First-principles data

TiV [Pm-3m, No. 221] was studied in r2SCAN meta-GGA (remark: not the ground state; doubtful), where its volume equals 15.2 Å³ per atom.
Mg5ZnO6 [P-4m2, No. 115] (at 6 GPa) was studied in DFT (PBEsol), where its volume equals 13.8 Å³ per atom.
Within DFT (PBEsol), ordered In0.5Ga0.5Bi [P-4m2, No. 115] is found to have a volume of 34.8 Å³ per atom.
Ag2AlInSeS3 [P1, No. 1] was studied in SevenNet-0+D3(BJ) (machine-learned potential), where its volume equals 23.4 Å³ per atom.
In experiments on RuSn2 (I4/mcm), the volume is 19.37 Å³/atom (diffraction). Within HISS, RuSn2 [I4/mcm, No. 140] is found to have a volume of 19.0 Å³ per atom.
Within DFT (PBEsol), Fe7Co [R-3m, No. 166] is found to have a volume of 10.9 Å³ per atom.
InAl2Se3 [C2/m] was studied in PET-OMat-S+D3(BJ) (machine-learned potential), where its volume equals 26.3 Å³ per atom.
Within vdW-DF3-opt1, Al3PAs2 [I-4m2, No. 119] (at 2 GPa) is found to have a volume of 21.6 Å³ per atom.
Within BLYP, ordered Ge0.75Si0.25 [Pmma, No. 51] is found to have a volume of 24.5 Å³ per atom.
ScTa5 [P-62m, No. 189] was studied in PET-MAD-S 1.6 (machine-learned potential), where its volume equals 19.1 Å³ per atom.
Au2Cu [I4/mmm] was studied in TM, where its volume equals 15.2 Å³ per atom.
Within DFT-LDA, magnesium gallium selenide [R-3m, No. 166] is found to have a volume of 23.5 Å³ per atom.